Calculated properties

At the r2SCAN level, 2H-barium manganese trioxide (P6_3/mmc) shows a largest spin moment on one atom of 2.810 μB. Experimentally, BaMnO3 (P63/mmc) has an ordered moment of 1.31 μB (for Mn, 1.7 K, neutron powder diffraction).

At the r2SCAN+rVV10 level, MnP2SnS6 (C2) shows a largest spin moment on one atom of 4.372 μB.

At the PBE level, a Cd_Al center in a sheet of magnesium aluminium hydride (MgAl2H8) (sublattice concentration 1/8) shows a largest spin moment on one atom of 0.303 μB.

At the PBE level, a sheet of VSe2 (remark: doubtful) shows a largest spin moment on one atom of 0.682 μB.